Calculated properties

DFT (PBEsol) run on MnP (Pnma), neutral P-on-Mn antisite, 32-atom cell finished: density of states within about 0.4 eV of the Fermi energy = 0.740 states/eV per atom, electron spin polarization in an energy window around EF = -10.39 %, net spin magnetization integrated over the cell = 12.94 Bohr magnetons, maximum spin magnetic moment on a single atom = 1.412 Bohr magnetons
DFT (PBEsol) run on tetragonal NiAgCaP2(100) surface (I-4m2), 4.0 Å thin film finished: mean NN distance = 2.409 Å, z_max − z_min of the slab's atomic positions = 3.517 Å, smallest interatomic separation = 2.237 Å
rev-vdW-DF2 run on monoclinic ZrHf2S2Se4 (Cm), nanosheet, layer count 1 finished: reciprocal of the direction-averaged inverse hole effective mass = 0.184 mₑ
DFT (PBEsol) run on B2 RhSc (Pm-3m) finished: average volume per atom = 16.1 Å³ per atom [experimental value: volume = 16.45 Å³/atom (diffraction)]
DFT (PBE) run on monoclinic Al3Ga (P21/m) finished: density of states within about 0.2 eV of the Fermi energy = 0.394 states/eV per atom
rev-vdW-DF2 run on monoclinic Mo3Nb2(100) surface (C2/m), 6.5 Å thin film finished: surface formation energy = 3.33 J/m^2
r2SCAN meta-GGA run on Ga2AsSb, film with its surfaces parallel to the (11-20) planes, ≈8-Å-thick layer, film plane {110} in the underlying cubic frame, outermost As exchanged for P finished: CBM depth below vacuum = 3.92 eV
DFT (PBEsol) run on Cu2Sb-type manganese aluminum germanide(100) surface, 5.8 Å thin film finished: mean NN distance = 2.483 Å, z_max − z_min of the slab's atomic positions = 4.142 Å, smallest interatomic separation = 2.439 Å
r2SCAN meta-GGA run on tetragonal Al3Ca2As3 (P4mm), neutral Ca monovacancy (next to 8 Al and 4 As), 32-atom simulation cell finished: density of states within about 0.4 eV of the Fermi energy = 0.289 states/eV per atom
PBE+D4 run on rhombohedral GaInSSe (R3m), nanosheet, layer count 1 (remark: doubtful: it includes the strain energy of another functional's geometry) finished: E_f = -0.49 eV per atom
PBE+D3(BJ) run on trigonal PtSnS2Se2 (P3m1), Te atom occupying a S lattice site (next to 3 Pt), on 1 of 8 sublattice sites (remark: doubtful) finished: cell parameter along the c axis = 10.66 Å, per-atom volume change ΔV/V0 = 1.958 %
r2SCAN+D3(BJ) run on triclinic Hf12As2S19Se3 (P1), far configuration finished: E_int of the pair (< 0 for attraction) = -0.104 eV
r2SCAN meta-GGA run on La2NP (R-3m), under +1% of biaxial strain in the (0001) plane ({111} on the underlying cubic axes) (remark: doubtful) finished: density of states within about 0.4 eV of the Fermi energy = 0.090 states/eV per atom
PET-OMat-S (machine-learned potential) run on monoclinic W2TaHf2C5 (C2/m) finished: VRH shear modulus G = 173.6 GPa, Hill Young's modulus EH = 432.1 GPa, maximum zone-centre phonon frequency ω_max of the modelled cell = 692.2 cm-1, νH = 0.245, longitudinal wave velocity of the polycrystalline aggregate = 6.042 km s⁻¹, vt (polycrystal) = 3.514 km s⁻¹
DFT (PBE) run on rhombohedral ZnHgTe2 (R3m), Sb atom occupying a Zn lattice site, on 1 of 7 sublattice sites (remark: doubtful: it includes the strain energy of another functional's geometry) finished: substitution energy = 1.72 eV
rigid-ion Morse (force field) run on tetragonal BST 50/50 (P4/mmm) finished: average volume per atom = 12.4 Å³ per atom